Simulation summary

Zr5Fe in C2/m / r2SCAN meta-GGA / second-order elastic constant C44: 31.3 GPa / second-order elastic constant C55: 43.8 GPa / second-order elastic constant C66: 40.7 GPa / second-order elastic constant C15: 1.2 GPa / second-order elastic constant C25: -7.4 GPa / second-order elastic constant C35: 16.1 GPa
CuPd₆Zn₂ in P4₂/mnm / r2SCAN meta-GGA / mean atomic volume: 14 Å3/atom
MnO₆PtSr in P312 / r2SCAN meta-GGA / EFG tensor eigenvalue Vzz for Sr: -3.43 ×10²¹ V/m² / electric field gradient asymmetry η at the strontium nucleus: 0.00 / absolute value of the nuclear quadrupole coupling constant of strontium: 25.3 MHz / highest Sr NQR frequency: 4.22 MHz / EFG tensor eigenvalue Vzz for Mn: 0.67 ×10²¹ V/m² / electric field gradient asymmetry η at the manganese nucleus: 0.00
Ca₄GaIn₃ in P4/mmm / r2SCAN meta-GGA / formation energy from the elements: -0.6 eV per atom
Se₄Tl₄U in C2/m / r2SCAN+rVV10 / average Bader charge of Tl: 0.49 e / average Bader charge of U: 1.96 e / average Bader charge of Se: -0.98 e
C₁₈H₂₄F₁₂N₈NiP₂ in P1̄ / r2SCAN+rVV10 / occupation n_2p per N atom: 3.0 / N 2p-band center vs. VBM (occupied states): -6.37 eV / occupation n_1s per H atom: 0.6 / H 1s-band center vs. VBM (occupied states): -6.54 eV / occupation n_2p per F atom: 5.6 / F 2p-band center vs. VBM (occupied states): -5.60 eV
CuAu-ordered copper aluminium diselenide in P4̄m2 / r2SCAN+rVV10 / n-type DOS effective mass: 0.23 m0 / effective DOS Nc (T = 300 K): 2.7e+18 cm^-3 / splitting between the lowest and second-lowest conduction bands: 0.70 eV / hole effective mass: 0.64 m0 / effective hole mass for density of states calculations: 1.7 m0 / NV (300 K): 5.7e+19 cm^-3
Ge₂PaRb₃Te₆ in C2/m / r2SCAN+rVV10 / average Bader volume of Rb: 30.0 Å^3 / average Bader volume of Pa: 22.6 Å^3 / average Bader volume of Ge: 20.9 Å^3 / average Bader volume of Te: 45.6 Å^3
CoIrVW in Pmmm / r2SCAN meta-GGA / distance between the nearest vanadium and iridium atoms: 2.64 Å / distance between the nearest tungsten and cobalt atoms: 2.64 Å
Cr6NiIr5 in Immm / r2SCAN meta-GGA / mean atomic volume: 13 Å3/atom
HfMn₂ in P6₃/mmc / r2SCAN meta-GGA / occupation n_5d per Hf atom: 3.2 / mean energy of the filled hafnium 5d states measured from the Fermi level: -1.85 eV / occupation n_3d per Mn atom: 5.7 / mean energy of the filled manganese 3d states measured from the Fermi level: -2.69 eV
Ce₃DyRb₄S₈ in R3̄m / r2SCAN+rVV10 / energy separation to the next valence band of the same spin: 0.00 eV / magnitude of the VBM offset between spin channels: 0.03 eV
Br₇Cr₂Cs₂Rb in I4/mmm / HSE06 hybrid DFT / size of the largest magnetic moment inside any chromium atomic sphere: 3.61 Bohr magnetons
Y3Mg2Sn in P-3m1 / r2SCAN meta-GGA / distance between the nearest yttrium and magnesium atoms: 3.17 Å / distance between the nearest yttrium and tin atoms: 3.24 Å
Sr2Mg(OH)6 in P21/c / r2SCAN meta-GGA / EFG tensor eigenvalue Vzz for Sr: -2.79 ×10²¹ V/m² / electric field gradient asymmetry η at the strontium nucleus: 0.49 / absolute value of the nuclear quadrupole coupling constant of strontium: 20.6 MHz / highest Sr NQR frequency: 3.37 MHz / EFG tensor eigenvalue Vzz for Mg: 1.59 ×10²¹ V/m² / electric field gradient asymmetry η at the magnesium nucleus: 0.65
Rb2PtI6 in Fm-3m / GW (G₀W₀@r2SCAN) / calculated minimum vertical gap between the valence and conduction bands: 1.72 eV / renormalisation factor Z at the valence-band maximum: 0.74 / QP weight at the CBM: 0.76 [experimental value: optical gap = 1.33 eV (powder)]
F₃ORe in P4₂/mnm / r2SCAN+rVV10 / electronic density of states N(EF) with SO coupling: 0.19 per eV per atom
Cs2RbPtO2 in Pnnm / r2SCAN+rVV10 / average Bader volume of Cs: 34.2 Å^3 / average Bader volume of Rb: 26.7 Å^3 / average Bader volume of Pt: 33.0 Å^3 / average Bader volume of O: 15.9 Å^3
Pt₄Th₃ in R3̄ / r2SCAN meta-GGA / unscreened intraband plasma energy: 2.80 eV / minimum unscreened ħω_p over polarizations: 2.38 eV / lowest plasmon energy: 13.56 eV / plasmonic figure of merit −ε′/ε″ at 633 nm: 0.04 / percentage of solar radiation absorbed by an opaque slab: 43 % / visible light transmission (VLT) through a 10 nm film: 30 %
K2Pt(H2O2)(CN)4 in C2/c / r2SCAN meta-GGA / second-order elastic constant C44: 6.3 GPa / second-order elastic constant C55: 8.4 GPa / second-order elastic constant C66: 8.4 GPa / second-order elastic constant C15: 1.1 GPa / second-order elastic constant C25: -2.9 GPa / second-order elastic constant C35: -1.7 GPa
Ag₂CsI₄Na in I222 / r2SCAN+rVV10 / E(VB) − E(VB−1): 0.75 eV
Y4AgTe3 in Cmmm / r2SCAN+rVV10 / B0: 63 GPa
copper indium disulfide (CuInS₂) in P3m1 / r2SCAN meta-GGA / ε′(633 nm): 9.3 / imaginary part of the dielectric function at 633 nm: 2.7
C16H28N10NiO10 in P-1 / r2SCAN+rVV10 / formation energy from the elements: -0.4 eV per atom
C₆CoN₆Pr in P6₃/mmc / HSE06 hybrid DFT (remark: 4f levels left out) / calculated band-gap energy: 6.0 eV
Ca2TiPd3As4 in P-4m2 / r2SCAN meta-GGA / local magnetic moment on Ti: 0.21 Bohr magnetons
RhV3O9 in C2/c / r2SCAN meta-GGA / hole effective mass mh* at 6° from the (100) normal: 1.4 m0 / b-axis hole effective mass: 5.2 m0 / hole effective mass at 6° from the c axis: 16 m0
Cl₃FrGe in R3m / r2SCAN + spin-orbit coupling / SOC-induced valence-band spin splitting: 3 meV / spin-splitting parameter α of the valence band: 0.21 eV Å / CB split-off energy: 0.15 eV / spin-splitting energy ΔE (CB): 42 meV / linear spin-splitting coefficient of the conduction band: 0.68 eV Å
C16H28N2O10PtS4 in P-1 / r2SCAN+rVV10 / energy above hull (E_hull): 131 meV per atom / cohesive energy: 4.51 eV per atom / crystal density: 2.11 g/cm3 / formation enthalpy with spin-orbit coupling: -0.484 eV per atom
La₄Te₃Zn in Cmmm / r2SCAN+rVV10 / density of states at the Fermi energy: 0.49 per eV per atom
HfAlSi in Cmcm / r2SCAN meta-GGA / mean atomic volume: 16 Å3/atom
Pd₅RhSn₂ in Pbam / r2SCAN meta-GGA / EFG tensor eigenvalue Vzz for Rh: -4.85 ×10²¹ V/m² / electric field gradient asymmetry η at the rhodium nucleus: 0.50 / EFG tensor eigenvalue Vzz for Sn: 1.84 ×10²¹ V/m² / electric field gradient asymmetry η at the tin nucleus: 0.11